DFT results

brownmillerite C2A; HISS; calculated maximum gap around the Fermi energy 6.266 eV; calculated E_gap (HOMO-LUMO) 6.266 eV
SnCr2ZnO6 [No. 146]; DD-RSH-CAM; calculated maximum gap around the Fermi energy 5.199 eV; calculated E_gap (HOMO-LUMO) 5.199 eV; largest atomic spin magnetic moment 2.677 Bohr magnetons
Cd2Mg2CsAs3 [No. 47], Ag(Cd) defect, substituted fraction x = 1/8; DFT-r2SCAN; calculated maximum gap around the Fermi energy 1.097 eV; calculated E_gap (HOMO-LUMO) 0.000 eV
Mo2SSeTe2 [No. 6], neutral S(Mo) defect (next to 1 S, 1 Se and 4 Te), supercell size: 36 atoms; DFT-HSE06 (remark: doubtful); calculated maximum gap around the Fermi energy 0.446 eV
Sc4C3 [No. 220], In(Sc) defect, substituted fraction x = 1/16; DFT-HSE06; calculated maximum gap around the Fermi energy 1.081 eV; calculated E_gap (HOMO-LUMO) 1.081 eV
paraelectric antimony sulphoiodide, neutral Sb(i) defect, supercell size: 24 atoms; HSE06+D3(BJ); calculated maximum gap around the Fermi energy 0.857 eV; calculated E_gap (HOMO-LUMO) 0.000 eV [measured: undoped SbSI (paraelectric, Pnma): optical gap 1.95 eV (300 K, optical absorption edge)]
TiSi7C8 [Cm], P substituting for C (site 6 of 8), 1 in 16; HISS; calculated maximum gap around the Fermi energy 1.416 eV; calculated E_gap (HOMO-LUMO) 0.878 eV; total magnetic moment per cell 1 Bohr magnetons; largest atomic spin magnetic moment 0.461 Bohr magnetons
Nb2Cu3O8 [No. 2], Ti(Nb) defect, substituted fraction x = 1/4; DFT-HSE06 (remark: not the ground state; doubtful); calculated maximum gap around the Fermi energy 1.516 eV [measured: Nb2Cu3O8 (P-1): band gap 2.5 eV (film, 145 nm, 295 K, UV-vis absorption edge)]
Cd3Zn5Te8 [P1], As substituting for Te (site 7 of 8), 1 in 16; N12; calculated maximum gap around the Fermi energy 0.722 eV; calculated E_gap (HOMO-LUMO) 0.000 eV
ZnRa2TeO6 [No. 225], neutral V(Ra) defect, supercell size: 30 atoms; RS-DDH; calculated maximum gap around the Fermi energy 1.072 eV; calculated E_gap (HOMO-LUMO) 0.000 eV; total magnetic moment per cell 2 Bohr magnetons; largest atomic spin magnetic moment 0.173 Bohr magnetons
Cd3Mg3S2Se4 [No. 8], neutral S(Se) defect (site 2 of 4), supercell size: 36 atoms; DD-RSH-CAM; calculated maximum gap around the Fermi energy 3.421 eV; calculated E_gap (HOMO-LUMO) 3.421 eV
clinopyroxene InNaGe2O6; DFT-HSE06; calculated maximum gap around the Fermi energy 4.393 eV; calculated E_gap (HOMO-LUMO) 4.393 eV